First-principles data

Compound	Space group	Theory	Remark	Result	measured
K2ZnO2	I4/mmm, tetragonal	hybrid DFT (HSE06)	-	computed Eg^dir 3.52 eV	-
CsZnSb	P-6m2, hexagonal	hybrid DFT (HSE06)	-	computed Eg^dir 1.29 eV; computed band gap with SOC 0.98 eV	-
K2ZnSb4	I-42d, tetragonal	hybrid DFT (HSE06)	-	computed Eg^dir 1.19 eV	-
AlAsCl6	P-3, trigonal	hybrid DFT (HSE06)	-	computed Eg^dir 5.10 eV	-
RbPd2Se3	R-3m, rhombohedral	hybrid DFT (HSE06)	-	computed Eg^dir 1.31 eV	-
In(NO2)Cl2	C2/c, monoclinic	hybrid DFT (HSE06)	-	computed Eg^dir 4.85 eV	-
Li3(NH2)2Br	Immm, orthorhombic	HSE06+D3	-	computed Eg^dir 4.74 eV; calculated density 2.09 g/cc	-
perovskite ErScO3	-	hybrid DFT (HSE06)	4f levels left out	computed Eg^dir 6.43 eV	-
Mg3ScPS3	P4/mmm, tetragonal	hybrid DFT (HSE06)	-	computed Eg^dir 0.26 eV; calculated density 2.83 g/cc; decomposition energy ΔEd (compound minus competing phases) 32 meV atom⁻¹	-
NaLiCl2	I4_1/amd, tetragonal	r2SCAN+rVV10	-	computed Eg^dir 6.43 eV	-
SrHgO2	R-3m, rhombohedral	hybrid DFT (HSE06)	-	computed Eg^dir 4.26 eV; calculated density 6.52 g/cc; decomposition energy ΔEd (compound minus competing phases) -193 meV atom⁻¹	-
Li2ZrCl6	P-31m, trigonal	hybrid DFT (HSE06)	-	computed Eg^dir 4.71 eV	-
LiO2	C2/m, monoclinic	optB86b-vdW	-	computed Eg^dir 0.54 eV	-
SrMgH2F2	Cmc21	hybrid DFT (HSE06)	-	computed Eg^dir 4.89 eV	-
Ta2O5	I4_1/amd, tetragonal	DFT (r2SCAN)	-	computed Eg^dir 3.35 eV	Ta2O5 (Amm2): band gap = 4.0 eV (powder, diffuse reflectance)
K4MgCl6	R-3c, rhombohedral	DFT (r2SCAN)	-	computed Eg^dir 5.79 eV	-
ZrV2O6I2	P-3m1, trigonal	hybrid DFT (HSE06)	-	computed Eg^dir 2.86 eV	-
Na3Ac3Se2S4	P-3m1, trigonal	hybrid DFT (HSE06)	-	computed Eg^dir 3.55 eV	-
Ge3(PO4)Cl3	R3, rhombohedral	hybrid DFT (HSE06)	-	computed Eg^dir 4.98 eV	-
Zn12As2S15	Cm, monoclinic	hybrid DFT (HSE06)	-	computed Eg^dir 2.41 eV	-
K2CuBi	Amm2	r2SCAN+rVV10	-	computed Eg^dir 1.23 eV	-
Ga4SeS3	R3m, rhombohedral	hybrid DFT (HSE06)	-	computed Eg^dir 2.29 eV	-
ZnGeF6	R-3, rhombohedral	hybrid DFT (HSE06)	-	computed Eg^dir 7.31 eV	-
NaLiSO4	I-4, tetragonal	hybrid DFT (HSE06)	-	computed Eg^dir 7.63 eV	-